Simulation summary

| formula | space group | case | experimental value | functional | remark | result |
|---|---|---|---|---|---|---|
| trigonal In6AsP5 | P31m | - | - | DFT (LDA) | doubtful: it includes the strain energy of another functional's geometry | formation energy referenced to the P63mc phases of InP and InAs 1.454 meV per atom |
| rhombohedral YC3O6H3 | R3m | neutral carbon vacancy defect, 26-atom cell | - | DFT (PBEsol) | - | total spin magnetic moment of the cell 2 μ_B; maximum local spin moment 1.127 μ_B |
| trigonal ordered Hf0.5Ti1.5C | P-3m1 | neutral carbon vacancy defect (next to 2 Hf and 4 Ti), 36-atom cell | - | DFT (r2SCAN) | - | density of states N(E) averaged over approximately EF ± 0.4 eV 0.789 states/eV per atom |
| orthorhombic iron tetraboride | - | - | volume 7.28 Å³/atom (diffraction) | PET-OMat-S (machine-learned potential) | - | cell volume per atom 7.2 Å³ per atom |
| rhombohedral LiFePb2O6 | R3 | neutral lead vacancy defect (site 2 of 2), 40-atom cell | - | AM05 | - | density of states N(E) averaged over approximately EF ± 0.4 eV 0.236 states/eV per atom; near-EF spin polarization -80.01 %; total spin magnetic moment of the cell 8.085 μ_B; maximum local spin moment 1.762 μ_B |
| trigonal TaSnS2Se2 | P-3m1 | neutral tin-on-tantalum antisite, 24-atom cell, from the pure elements | - | HSE06+D3(BJ) | doubtful: it includes the strain energy of another functional's geometry | E_form 1.77 eV |
| rhombohedral potassium metaniobate | - | niobium-site bismuth, 1 in 7 | - | r2SCANh | - | calculated maximum bandgap in the neighbourhood of the Fermi energy 3.022 eV; calculated HOMO-LUMO energy gap ΔEHL 3.022 eV |
| tetragonal ZrAu | P4/nmm | gold-site indium, 1 in 16 | - | hybrid DFT (HSE06) | - | density of states N(E) averaged over approximately EF ± 0.4 eV 0.404 states/eV per atom |
| VCoPtPd | I-4m2 | (100) surface, 9.3 Å film | - | optB86b-vdW | - | density of states N(E) averaged over approximately EF ± 0.2 eV 1.300 states/eV per atom; near-EF spin polarization -2.67 %; maximum local spin moment 0.981 μ_B |
| Sc3Ir2Ga4 | - | (001) film, about 14 Å thick (on the ordered crystal's own axes), with Pb for the outermost Ga | - | DFT (r2SCAN) | - | work function Φ 3.83 eV |
| chalcopyrite CuBSe2 | I-42d | Ru substituting for Cu, 1 in 8 | - | DFT (r2SCAN) | doubtful | total spin magnetic moment of the cell 0.999 μ_B; maximum local spin moment 0.682 μ_B |
| Pt5TlAs | P4/mmm | neutral Pt vacancy (12-fold site), 28-atom cell, from the pure elements | - | DFT (r2SCAN) | - | E_form 0.20 eV |
| monoclinic ordered HfS0.5Se1.5 | P2/m | - | - | PET-OMat-S+D3(BJ) (machine-learned potential) | - | formation energy from the elements -1.43 eV per atom |
| trigonal ScAgP2Se6 | P-31c | nanosheet, 4 layers | - | HSE06+D3 | - | mean nearest-neighbour (NN) spacing 2.308 angstrom |
| In2AlPAs2 | P-3m1 | - | - | DFT (r2SCAN) | - | calculated bandgap 0.00 eV |
| monoclinic MnFeAlB2 | C2/m | - | - | optB88-vdW | doubtful: it includes the strain energy of another functional's geometry | formation energy from the elements -0.40 eV per atom |